[r2SCAN+rVV10] BiScSe2 (R-3m): mean atomic volume = 27 Å^3/atom
[DFT-r2SCAN] cubic SrF2 (Fm-3m): mean atomic volume = 16 Å^3/atom [experimental value: volume 15.54 Å³/atom (diffraction)]
[r2SCAN+rVV10] Hf4NiP2Te2 (P-3m1): mean atomic volume = 21 Å^3/atom
[DFT-PBEsol] InNbS2 (P-6m2): mean atomic volume = 19 Å^3/atom
[DFT-r2SCAN] KCu4S3 (P4/mmm): mean atomic volume = 17 Å^3/atom
[DFT-r2SCAN] KBaRu4As4 (Cmmm): mean atomic volume = 21 Å^3/atom
[DFT-r2SCAN] LiZn2Ga (Fm-3m): mean atomic volume = 14 Å^3/atom
[DFT-r2SCAN] CePtN (P4/nmm): mean atomic volume = 18 Å^3/atom
[r2SCAN+rVV10] Rb2CdGe4 (Imm2): mean atomic volume = 36 Å^3/atom
[r2SCAN+rVV10] RbTaPdAs2 (P3m1): mean atomic volume = 25 Å^3/atom
[DFT-PBEsol] LiBe4 (P-3m1): mean atomic volume = 9 Å^3/atom
[DFT-r2SCAN] Pd4H3 (R-3m): mean atomic volume = 10 Å^3/atom
[DFT-r2SCAN] LiMnSb (P-3m1): mean atomic volume = 21 Å^3/atom
[DFT-r2SCAN] KRhO2 (R-3m): mean atomic volume = 13 Å^3/atom
[DFT-r2SCAN] Lu2IrPd (Amm2): mean atomic volume = 20 Å^3/atom
[r2SCAN+D4] TiOBr2 (Imm2): mean atomic volume = 22 Å^3/atom
[r2SCAN+rVV10] NbSiAs (P4/nmm): mean atomic volume = 16 Å^3/atom [experimental value: volume 16.04 Å³/atom (diffraction)]
[DFT-r2SCAN] LiSc(TeO3)2 (R3): mean atomic volume = 16 Å^3/atom
[DFT-HSE06] KCuO (Pnma): mean atomic volume = 21 Å^3/atom [experimental value: KCuO (I-4m2): volume 19.82 Å³/atom (diffraction)]
[DFT-r2SCAN] LaTiNbO6 (R3): mean atomic volume = 13 Å^3/atom
[r2SCAN+D4] ZrTe3 (Pmmn): mean atomic volume = 30 Å^3/atom [experimental value: ZrTe3 (P21/m): volume 28.95 Å³/atom (293 K, diffraction)]
[DFT-PBEsol] YNbCo2Ge2Si2 (Immm): mean atomic volume = 15 Å^3/atom
[DFT-r2SCAN] Ni2AlO4 (Cmmm): mean atomic volume = 9 Å^3/atom
[DFT-r2SCAN] TiNbRu2 (P4/mmm): mean atomic volume = 15 Å^3/atom
[DFT-r2SCAN] Na2WS4 (I-42m): mean atomic volume = 27 Å^3/atom
[DFT-r2SCAN] KNaV2O6 (R-3): mean atomic volume = 12 Å^3/atom [experimental value: KNaV2O6 (C2/c): volume 15.07 Å³/atom (296 K, diffraction)]
[DFT-r2SCAN] Li2ZrIn (Fm-3m): mean atomic volume = 17 Å^3/atom
[r2SCAN+rVV10] Mg2Os(CN)6 (Immm): mean atomic volume = 23 Å^3/atom
[DFT-r2SCAN] GeMoN2S (P3m1): mean atomic volume = 14 Å^3/atom
[DFT-r2SCAN] K3Si3B2O10Br (C2): mean atomic volume = 14 Å^3/atom
[DFT-r2SCAN] HfHgBi (P4/nmm): mean atomic volume = 25 Å^3/atom
[r2SCAN+rVV10] Na3CaW4O7N5 (P1): mean atomic volume = 12 Å^3/atom